Within rVV10, AlBaGaSe4 (P4/nbm, #125) ((001) plane strained biaxially by +0.75%) (remark: without LO-TO splitting) is found to have a highest phonon wavenumber at q = 0 (without LO–TO splitting) of 368 cm-1. Within HSE, Ge2Rh (Fm-3m, #225) (fixed RhSn2 cell) (remark: without LO-TO splitting) is found to have a highest phonon wavenumber at q = 0 (without LO–TO splitting) of 82 cm-1. zinc orthogermanate (Zn2GeO4) (Imma, #74) was studied in r²SCAN (remark: without LO-TO splitting), where its highest phonon wavenumber at q = 0 (without LO–TO splitting) equals 776 cm-1. In the lab, Zn2GeO4 (R-3) shows a highest zone-centre phonon of 802 cm⁻¹ (micro-Raman). AuInMg4 (I422, #97) was studied in PET-OMat-S (machine-learned potential) (remark: without LO-TO splitting), where its highest phonon wavenumber at q = 0 (without LO–TO splitting) equals 245 cm-1. Within GGA-PBEsol, Be2Cd2S3Se (Amm2, #38) (P = 10 GPa) (remark: without LO-TO splitting) is found to have a highest phonon wavenumber at q = 0 (without LO–TO splitting) of 615 cm-1. Within rev-vdW-DF2, tantalum diboride (TaB2) (Pmmn, #59) (remark: without LO-TO splitting) is found to have a highest phonon wavenumber at q = 0 (without LO–TO splitting) of 709 cm-1. Within GGA-PBEsol, HfTiAu2 (P4mm) (-0.75% biaxial strain in the (001) plane) (remark: without LO-TO splitting) is found to have a highest phonon wavenumber at q = 0 (without LO–TO splitting) of 256 cm-1. Cu3In (Pm-3m, #221) was studied in r²SCAN (remark: without LO-TO splitting), where its highest phonon wavenumber at q = 0 (without LO–TO splitting) equals 208 cm-1. Ca2Rh3As (R-3m) (+1% biaxial strain in the (0001) plane) was studied in r²SCAN (remark: without LO-TO splitting), where its highest phonon wavenumber at q = 0 (without LO–TO splitting) equals 259 cm-1. Within rVV10, Sb2Se2Te (R-3m, #166) (remark: without LO-TO splitting) is found to have a highest phonon wavenumber at q = 0 (without LO–TO splitting) of 178 cm-1. Within BEEF-vdW, Ba2H4Pt (I4/mmm, #139) (remark: without LO-TO splitting) is found to have a highest phonon wavenumber at q = 0 (without LO–TO splitting) of 1936 cm-1. Ti5HfCN5 (P3m1) was studied in SevenNet-0 (machine-learned potential) (remark: without LO-TO splitting), where its highest phonon wavenumber at q = 0 (without LO–TO splitting) equals 611 cm-1. Within PET-OMat-S+D3(BJ) (machine-learned potential), antimony selenide iodide (SbSeI) (P63mc, #186) (remark: without LO-TO splitting) is found to have a highest phonon wavenumber at q = 0 (without LO–TO splitting) of 201 cm-1. Measurements on SbSeI (Pnma) find a highest zone-centre phonon of 206 cm⁻¹ (film, Raman scattering). Within GGA-PBEsol, Al3Cu4Ga (P4/mmm, #123) (remark: without LO-TO splitting) is found to have a highest phonon wavenumber at q = 0 (without LO–TO splitting) of 393 cm-1. Within GGA-PBEsol, Cl5CrK2O (Cm, #8) (remark: without LO-TO splitting) is found to have a highest phonon wavenumber at q = 0 (without LO–TO splitting) of 993 cm-1. Within GGA-PBEsol, Ni5V (C2/m, #12) (uniaxial strain ∥ [001]: +1%) (remark: without LO-TO splitting) is found to have a highest phonon wavenumber at q = 0 (without LO–TO splitting) of 284 cm-1. Within r²SCAN+D3(BJ), Au2Br6Sn (R-3, #148) (P = 4 GPa) (remark: without LO-TO splitting) is found to have a highest phonon wavenumber at q = 0 (without LO–TO splitting) of 220 cm-1. BaI6Sn2 (R-3m, #166) was studied in optB88-vdW (remark: without LO-TO splitting), where its highest phonon wavenumber at q = 0 (without LO–TO splitting) equals 140 cm-1. F6Fr2Hf (P-3m1, #164) was studied in r²SCAN+D3(BJ)-ATM (remark: without LO-TO splitting), where its highest phonon wavenumber at q = 0 (without LO–TO splitting) equals 582 cm-1. Within r²SCAN+D3(BJ), antimonselite (diantimony triselenide) (-3% equibiaxial strain in (100), other strain components zero) (remark: without LO-TO splitting) is found to have a highest phonon wavenumber at q = 0 (without LO–TO splitting) of 232 cm-1. As measured, Sb2Se3 (Pnma) has a highest zone-centre phonon of 213 cm⁻¹ (at 300 K, by Raman spectroscopy, on a single crystal). Within HSE, NbRuCo2 (P4/mmm) (+3% shear strain between [001] and [110]) (remark: without LO-TO splitting) is found to have a highest phonon wavenumber at q = 0 (without LO–TO splitting) of 266 cm-1. F3Na3O3Te (R3, #146) (P = 6 GPa) was studied in MACE-MPA-0+D3(BJ) (machine-learned potential) (remark: without LO-TO splitting), where its highest phonon wavenumber at q = 0 (without LO–TO splitting) equals 781 cm-1. CMoNNb (R3m, #160) (P = 2.5 GPa) was studied in r²SCAN (remark: without LO-TO splitting), where its highest phonon wavenumber at q = 0 (without LO–TO splitting) equals 705 cm-1. Within r²SCAN, Br4Cl2Rb2Ti (I4/mmm, #139) (remark: without LO-TO splitting) is found to have a highest phonon wavenumber at q = 0 (without LO–TO splitting) of 343 cm-1. Pb2CdSeTe2 (Imm2) was studied in PET-OMat-S (machine-learned potential) (remark: without LO-TO splitting), where its highest phonon wavenumber at q = 0 (without LO–TO splitting) equals 114 cm-1. In2Mn (P4/mmm, #123) was studied in PET-OMat-S (machine-learned potential) (remark: without LO-TO splitting), where its highest phonon wavenumber at q = 0 (without LO–TO splitting) equals 242 cm-1. Within HSE, InPd (Pm-3m, #221) (uniaxial strain ∥ [111]: +0.75%) (remark: without LO-TO splitting) is found to have a highest phonon wavenumber at q = 0 (without LO–TO splitting) of 140 cm-1. InLu2O6Sn3 (C2/m, #12) was studied in r²SCAN (remark: without LO-TO splitting), where its highest phonon wavenumber at q = 0 (without LO–TO splitting) equals 564 cm-1. Ca2Bi2O7 (P-1) was studied in r²SCAN (remark: without LO-TO splitting), where its highest phonon wavenumber at q = 0 (without LO–TO splitting) equals 682 cm-1. Within r²SCAN, Au4Rb4SSe2Te (Imm2, #44) (P = 6 GPa) (remark: without LO-TO splitting) is found to have a highest phonon wavenumber at q = 0 (without LO–TO splitting) of 354 cm-1. CsCl-type ruthenium monoaluminide ((110) plane strained biaxially by +0.75%) was studied in r²SCAN (remark: without LO-TO splitting), where its highest phonon wavenumber at q = 0 (without LO–TO splitting) equals 325 cm-1. RhZn7 (Fm-3m, #225) was studied in PET-OMat-S (machine-learned potential) (remark: without LO-TO splitting), where its highest phonon wavenumber at q = 0 (without LO–TO splitting) equals 210 cm-1.